Task: estimate the r2SCAN+D4 result for hexagonal GST-124 (R-3m, No. 166).
Answer: V/N 31.2 A^3/atom

Q: What does r²SCAN give for CaPb3 (Pm-3m, No. 221)?
A: The V/N is 29.7 A^3/atom.
Experiment gives it a volume of 29.25 Å³/atom (diffraction).

Task: estimate the r²SCAN result for Na6LiScAl2Sn2O12 (C2/m, No. 12).
Answer: V/N 10.8 A^3/atom

Q: What does r²SCAN give for Au13Ga2 (P31m, No. 157)?
A: The V/N is 17.3 A^3/atom.

Task: estimate the r²SCAN result for La3GdW6O24 (P1, No. 1).
Answer: V/N 14.9 A^3/atom

Task: estimate the r2SCAN+rVV10 result for Li2CdGeSe4 (Pmn21, No. 31).
Answer: V/N 24.3 A^3/atom

Q: What does HSE give for LaCuOSe (P4/nmm)?
A: The V/N is 18.2 A^3/atom.
As measured, it has a volume of 18.19 Å³/atom (diffraction).

Task: estimate the GGA-PBEsol result for Y4Pt2BrCl (P4/mmm).
Answer: V/N 22.6 A^3/atom

Q: What does r²SCAN give for NiRu3IrPt2 (Pnma, No. 62)?
A: The V/N is 13.8 A^3/atom.

Task: estimate the r2SCAN+rVV10 result for BaTm2Se4 (Pnma, No. 62).
Answer: V/N 27.7 A^3/atom
In the lab, it shows a volume of 27.75 Å³/atom (110 K, diffraction).

Task: estimate the r2SCANh result for BaCaLaAlSe5 (Fmmm, No. 69).
Answer: V/N 26.8 A^3/atom

Q: What does r²SCAN give for Ta3WOs5Ir3Zn4 (R3m, No. 160)?
A: The V/N is 14.7 A^3/atom.

Task: estimate the r2SCAN+rVV10 result for Cs4Bi2O5 (P-1, No. 2).
Answer: V/N 25.7 A^3/atom

Task: estimate the r²SCAN result for NdGaO3 (Pnma).
Answer: V/N 11.6 A^3/atom
Measurements on NdGaO3 (Pnma) find a volume of 11.44 Å³/atom (diffraction).

Q: What does GGA-PBEsol give for trichromium silicide (Cr3Si) (Pm-3n, No. 223)?
A: The V/N is 11.1 A^3/atom.
When Cr3Si (Pm-3n) is measured, the volume is 11.81 Å³/atom (diffraction).

Q: What does r²SCAN give for SrHf(AsO4)2 (C2/m)?
A: The V/N is 14.8 A^3/atom.

Task: estimate the r²SCAN result for thallium(I) orthovanadate (Tl3VO4) (P63, No. 173).
Answer: V/N 21.5 A^3/atom

Task: estimate the r²SCAN result for ScZr2S (P42/n).
Answer: V/N 19.3 A^3/atom

Q: What does r²SCAN give for YPd4Cu6Au2 (Cm, No. 8)?
A: The V/N is 14.6 A^3/atom.

Task: estimate the r2SCAN+rVV10 result for CuAlSe2 (Pmc21).
Answer: V/N 21.4 A^3/atom
When CuAlSe2 (I-42d) is measured, the volume is 21.54 Å³/atom (diffraction).

Task: estimate the r²SCAN result for ScMo2N4 (Pnnm).
Answer: V/N 11.3 A^3/atom

Task: estimate the r²SCAN result for titanium disilicide (TiSi2) (Cmmm, No. 65).
Answer: V/N 14.6 A^3/atom
In experiments on TiSi2 (Fddd), the volume is 14.14 Å³/atom (diffraction).

Task: estimate the r²SCAN result for chalcopyrite CuBS2.
Answer: V/N 14.1 A^3/atom

Q: What does r²SCAN give for Mg2Ni3Cu (R-3m, No. 166)?
A: The V/N is 13.1 A^3/atom.

Task: estimate the r2SCAN+U result for K2FeGeSi2O9 (P-1).
Answer: V/N 12.8 A^3/atom

Task: estimate the r²SCAN result for K4Ce3O7(O2) (Cm).
Answer: V/N 16.9 A^3/atom

Task: estimate the HSE result for Zr2TiN4 (Pnma).
Answer: V/N 11.2 A^3/atom

Q: What does r²SCAN give for Hf15RuO32 (P1, No. 1)?
A: The V/N is 11.5 A^3/atom.

Task: estimate the r²SCAN result for Th5N4H8 (P-1, No. 2).
Answer: V/N 13.4 A^3/atom

Task: estimate the r²SCAN result for Sc2Hf2N (P4/mmm, No. 123).
Answer: V/N 18.5 A^3/atom

Task: estimate the r2SCAN+U result for MnO (P63/mmc).
Answer: V/N 12.7 A^3/atom
When MnO (Fm-3m) is measured, the volume is 10.99 Å³/atom (diffraction).

Q: What does r²SCAN give for Sr6MgCu22 (Fm-3m, No. 225)?
A: The V/N is 17.4 A^3/atom.